Simulation summary

| crystal | space group | system | method | remark | result | measured |
|---|---|---|---|---|---|---|
| Ra2LuSbO6 | No. 225 | neutral O vacancy (V_O), 30-atom simulation cell | r²SCANh | - | calculated largest energy gap near the Fermi level 2.676 eV; calculated HOMO-LUMO energy gap ΔEHL 2.676 eV | - |
| Cu2InAlO4 | No. 51 | neutral O vacancy (V_O) (next to 2 Al, 1 Cu and 1 In), 32-atom simulation cell | DD-PBE0 | - | calculated largest energy gap near the Fermi level 2.933 eV; calculated HOMO-LUMO energy gap ΔEHL 2.933 eV | - |
| β-PbO2 | No. 136 | substitutional Sc on the Pb site (Sc_Pb), 1/8 substitution | hybrid DFT (HSE06) | - | calculated largest energy gap near the Fermi level 0.309 eV; calculated HOMO-LUMO energy gap ΔEHL 0.309 eV | undoped PbO2 (β, P42/mnm): optical gap 1.7 eV |
| Rb2KNbO4 | No. 121 | - | r²SCAN+D3(BJ) | - | calculated largest energy gap near the Fermi level 3.772 eV; calculated HOMO-LUMO energy gap ΔEHL 3.772 eV | - |
| Ga5AlP4Sb2 | No. 25 | substitutional Te on the Sb site (Te_Sb), 1/8 substitution | DFT (r2SCAN) | - | calculated largest energy gap near the Fermi level 0.687 eV; calculated HOMO-LUMO energy gap ΔEHL 0.000 eV | - |
| ilmenite-type CuVO3 | No. 148 | substitutional Rh on the vanadium site (Rh_V), 1/8 substitution | hybrid DFT (HSE06) | doubtful: the cell isn't fully relaxed | calculated largest energy gap near the Fermi level 1.455 eV; calculated HOMO-LUMO energy gap ΔEHL 0.000 eV | - |
| Cu2ZnI4 | No. 121 | neutral native Cu interstitial (Cu_i), 35-atom simulation cell | DFT (LDA) | - | calculated largest energy gap near the Fermi level 1.184 eV; calculated HOMO-LUMO energy gap ΔEHL 0.000 eV | Cu2ZnI4 (I-42m): band gap 3.1 eV (film, optical absorption) |
| Cd3ZnS4 | No. 115 | - | HSE12 | - | calculated largest energy gap near the Fermi level 2.614 eV; calculated HOMO-LUMO energy gap ΔEHL 2.614 eV | - |
| chalcopyrite MgSiP2 | I-42d | Y substituting for Mg, 1 in 10 | DFT (PBEsol) | - | calculated largest energy gap near the Fermi level 1.084 eV; calculated HOMO-LUMO energy gap ΔEHL 0.000 eV | undoped MgSiP2 (chalcopyrite, I-42d): band gap 2.03 eV |
| K2BaThS4 | No. 10 | neutral Kr interstitial (Kr_i), 32-atom simulation cell | hybrid DFT (HSE06) | - | calculated largest energy gap near the Fermi level 3.247 eV; calculated HOMO-LUMO energy gap ΔEHL 3.247 eV | - |
| JBW-type SiO2 | - | neutral O vacancy (V_O) (site 4 of 4), 36-atom simulation cell | DFT (LDA) | - | calculated largest energy gap near the Fermi level 5.266 eV; calculated HOMO-LUMO energy gap ΔEHL 5.266 eV | undoped SiO2 (phase not stated): band gap 9.0 eV (300 K) |
| wurtzstannite Cu2ZnSnS4 | - | substitutional Se on the S site (Se_S) (site 1 of 3), 1/16 substitution | hybrid DFT (HSE06) | doubtful | calculated largest energy gap near the Fermi level 1.176 eV | - |
| Ga3Al2P4Sb | Imm2 | neutral P-on-Ga antisite (site 1 of 3), 50-atom cell | DD-r²SCANH | - | calculated largest energy gap near the Fermi level 0.816 eV; calculated HOMO-LUMO energy gap ΔEHL 0.816 eV | - |
| Ag3PtF7 | No. 8 | neutral Ag vacancy (V_Ag) (3-fold site), 33-atom simulation cell | DD-r²SCANH | - | calculated largest energy gap near the Fermi level 2.659 eV; calculated HOMO-LUMO energy gap ΔEHL 1.598 eV; total spin moment per cell 1 μB; largest atomic spin magnetic moment 0.485 μB | - |
| LiTlCl4 | C2/m | - | DSH | - | calculated largest energy gap near the Fermi level 4.824 eV; calculated HOMO-LUMO energy gap ΔEHL 4.824 eV | - |
| Ga2Al2As3Sb | No. 8 | neutral Ga vacancy (V_Ga) (site 1 of 4), 48-atom simulation cell | hybrid DFT (HSE06) | doubtful: the moment doesn't fit the electron count, so bands are partly filled on this k-mesh | calculated largest energy gap near the Fermi level 0.293 eV; calculated HOMO-LUMO energy gap ΔEHL 0.000 eV; total spin moment per cell 1.503 μB; largest atomic spin magnetic moment 0.334 μB | - |